Simulation summary

Ti3Sn (Pm-3m) by PBEsol+SOC -> DOS near E_F (about ±0.4 eV) 1.465 states/eV per atom
Mg6GaSn intermetallic (P4/mmm, tetragonal), neutral V_Mg center (next to 4 Ga and 8 Mg), supercell size: 32 atoms by r²SCAN -> DOS near E_F (about ±0.4 eV) 0.363 states/eV per atom
ordered Hf0.5Zr1.5CS (P3m1, trigonal), Br_S center (next to 3 Hf and 3 Zr), 1 of 8 replaced by r²SCAN -> DOS near E_F (about ±0.4 eV) 0.256 states/eV per atom
Fe2PtNiN (iron platinum nickel nitride) (P4/mmm, tetragonal), Co_Fe center, 1 of 12 replaced by BEEF-vdW -> DOS near E_F (about ±0.4 eV) 0.843 states/eV per atom, spin polarisation near the Fermi level -62.72 %, total magnetic moment per cell 36.48 Bohr magnetons, maximum site-projected spin moment 2.701 Bohr magnetons
Mg6ZnGa intermetallic (I4/mmm, tetragonal) by rVV10 (remark: doubtful) -> DOS near E_F (about ±0.4 eV) 0.374 states/eV per atom
hexagonal close-packed Ni, Mn_Ni center, 1 of 36 replaced by r²SCAN -> DOS near E_F (about ±0.4 eV) 1.339 states/eV per atom, spin polarisation near the Fermi level -76.95 %, total magnetic moment per cell 27.38 Bohr magnetons, maximum site-projected spin moment 3.544 Bohr magnetons
L12 Fe3Ge by PBEsol -> DOS near E_F (about ±0.4 eV) 0.927 states/eV per atom, spin polarisation near the Fermi level -52.25 %, maximum site-projected spin moment 2.140 Bohr magnetons [lab value: ordered moment = 2.2 μB (for Fe, magnetization and Mossbauer spectroscopy)]
Sc3PtGa2Al3 (P-62m), neutral Sc-on-Al antisite, 27-atom cell by r²SCAN (remark: doubtful: the average over energy may be far from the value at the Fermi level itself, and can even change the other way) -> DOS near E_F (about ±0.4 eV) 0.319 states/eV per atom
ordered Hf2Ge0.5Si0.5 (P4/mcc, tetragonal) by PBEsol -> DOS near E_F (about ±0.4 eV) 0.458 states/eV per atom
Au5In6Sb4 (gold indium antimonide) (P1, triclinic) by optPBE-vdW -> DOS near E_F (about ±0.4 eV) 0.396 states/eV per atom
ordered Zr0.625Ti0.375N (P2/m, monoclinic), neutral Ti_Zr center (site 3 of 3), supercell size: 32 atoms by HSE06 -> DOS near E_F (about ±0.4 eV) 0.320 states/eV per atom
keithconnite (Pd20Te7) by mBEEF -> DOS near E_F (about ±0.4 eV) 0.435 states/eV per atom
SrCuSi3 (I4mm), Ge substituting for Si (5-fold site), 1 in 27 by r²SCAN+D3(BJ)-ATM -> DOS near E_F (about ±0.4 eV) 0.206 states/eV per atom
ordered Sr0.5Ca0.5Si0.25Ge0.75N (Pm, monoclinic) by HSE06 -> DOS near E_F (about ±0.4 eV) 0.156 states/eV per atom
Au7AgGa2Sb2 (gold silver gallium antimonide) (I4/mmm, tetragonal), neutral C_i center, supercell size: 24 atoms by TM -> DOS near E_F (about ±0.4 eV) 0.376 states/eV per atom
Hf6RuAl2 intermetallic (P-62m, hexagonal), neutral Ru_Al center, supercell size: 27 atoms by PBEsol -> DOS near E_F (about ±0.4 eV) 0.976 states/eV per atom
LaPdIn4Ga2 intermetallic (P4/mmm, tetragonal), neutral C_i center, supercell size: 32 atoms by r²SCAN -> DOS near E_F (about ±0.4 eV) 0.316 states/eV per atom
In7Sn2 intermetallic (P-31m, trigonal), neutral In_i center, supercell size: 27 atoms by PBEsol -> DOS near E_F (about ±0.4 eV) 0.476 states/eV per atom
AgSn5 (Fmmm) by PBEsol -> DOS near E_F (about ±0.4 eV) 0.441 states/eV per atom
NbW3S3Se5 (Cm), neutral W vacancy (site 1 of 3), 24-atom cell by r²SCAN+rVV10 (remark: doubtful: the cell, or its vacuum, may be too small for this result) -> DOS near E_F (about ±0.4 eV) 0.377 states/eV per atom
Mg4Rh8AlSi3 (magnesium rhodium aluminum silicide) (Pm-3m, cubic) by HSE06 -> DOS near E_F (about ±0.4 eV) 0.142 states/eV per atom, mixing enthalpy with respect to Fm-3m MgRh2Si and Fm-3m MgRh2Al -32.34 meV per atom
TiPd intermetallic (P4/mmm, tetragonal) by PBEsol -> DOS near E_F (about ±0.4 eV) 1.134 states/eV per atom
infinite-layer SrCuO2 (P4/mmm), Pb substituting for Sr, 1 in 8 by r²SCAN -> DOS near E_F (about ±0.4 eV) 0.202 states/eV per atom
Ti6CuAl5 intermetallic (Cmmm, orthorhombic) by HISS -> DOS near E_F (about ±0.4 eV) 0.575 states/eV per atom
Ta2CoAl3 (R-3m), Ti substituting for Ta, 1 in 8 by HSE06 -> DOS near E_F (about ±0.4 eV) 0.511 states/eV per atom
ScCo4Al8 intermetallic (I4/mmm, tetragonal), neutral V_Co center, supercell size: 26 atoms by r²SCAN+rVV10 -> DOS near E_F (about ±0.4 eV) 0.554 states/eV per atom
Mg4ZrNb3N8 (magnesium zirconium niobium nitride) (R-3m, rhombohedral), neutral Zr_Mg center (site 1 of 2), supercell size: 32 atoms by HSE06 -> DOS near E_F (about ±0.4 eV) 0.255 states/eV per atom
Zr4Co3RuSi4 (zirconium cobalt ruthenium silicide) (P-1, triclinic) by BEEF-vdW -> DOS near E_F (about ±0.4 eV) 0.602 states/eV per atom
Mg3Ni4P4 (magnesium nickel phosphide) (C2/m, monoclinic), Co_Ni center, 1 of 12 replaced by LDA -> DOS near E_F (about ±0.4 eV) 0.437 states/eV per atom
RuCuAl4 intermetallic (I4/mmm, tetragonal) by r²SCAN -> DOS near E_F (about ±0.4 eV) 0.434 states/eV per atom
RhAl5 intermetallic (I4/mcm, tetragonal) by HSE06 -> DOS near E_F (about ±0.4 eV) 0.235 states/eV per atom
TaNb4Si3 (tantalum niobium silicide) (C2/c, monoclinic), neutral V_Nb center, supercell size: 32 atoms by r²SCAN -> DOS near E_F (about ±0.4 eV) 0.550 states/eV per atom